Simulation summary

1. CaF2-type CoSi₂: PBE atomic volume 12.9 Å³/atom; vs experimental value: volume 12.87 Å³/atom (diffraction)